Computed values

4H diamond (C) (space group P63/mmc), -0.8% uniaxial strain along [0001] / LDA / theoretical energy band gap 4.5 eV; vs lab value: unstrained C (phase not stated): band gap 5.5 eV (indirect)
Zn4SSe2Te (space group I-4) / PET-OMAD-S (machine-learned potential) / K0 61 GPa
Al2GaP2As (space group P3m1) / HSE06+D3(BJ) / theoretical energy band gap 1.9 eV
stannite copper manganese tin sulfide / MS2 (remark: doubtful: so small a gap may close between the k-points) / theoretical energy band gap 0.0 eV; vs lab value: band gap 1.59 eV (stannite, direct)
zirconium titanate (space group P2/c), under biaxial strain of +2.4% in the (001) plane, other dimensions fixed / GGA-PBEsol / strain energy Es 19.37 meV per atom / direction-averaged in-plane stress σip (positive for tension) 9.941 GPa
ScAlBN3 (space group P3m1), lattice parameters set to GaAlBN3 values / revTPSS / theoretical lowest direct bandgap 2.196 eV
CaCu5-type LaCo5, (0001) plane strained biaxially by -1% / GGA-PBE / cell length a 4.986 Å / cell parameter along the c axis 3.996 Å / ρ_calc 8.371 g/cm3 / mean distance to the closest neighbouring atom 2.532 Å / minimum first-shell distance around Co 2.462 Å / largest Co–ligand distance in the first coordination shell 2.493 Å; vs lab value: unstrained LaCo5 (P6/mmm): a = 5.109, c = 3.967 Å (293 K, time-of-flight neutron powder diffraction), density 8.03 g/cm³ (approximate)
NdIr3B2 (space group P6/mmm), -1.2% uniaxial strain along [11-20] / LDA / N(E) within ~0.2 eV of EF 1.949 states/eV per atom / spin polarization near the Fermi level 90.14 % / maximum spin magnetic moment on a single atom 3.243 μ_B
Cd2SSe (space group P3m1) / PET-OMat-S (machine-learned potential) / atomic volume 28 Å^3/atom
In6WO12 (space group R-3), +2% uniaxial strain along [11-20] / HSE06@PBE / theoretical energy band gap 3.5 eV
W2Al (space group P42/mnm), (110) plane strained biaxially by +1% / GGA-PBE / atomic volume 16 Å^3/atom
In2GaAlN4 (space group P3m1), 30% unlike-species pairs, P3m1 ordering / GFN1-xTB (tight binding) / relative energy taking the P3m1 atomic ordering with 20% unlike-species pairs as zero -17.78 meV per atom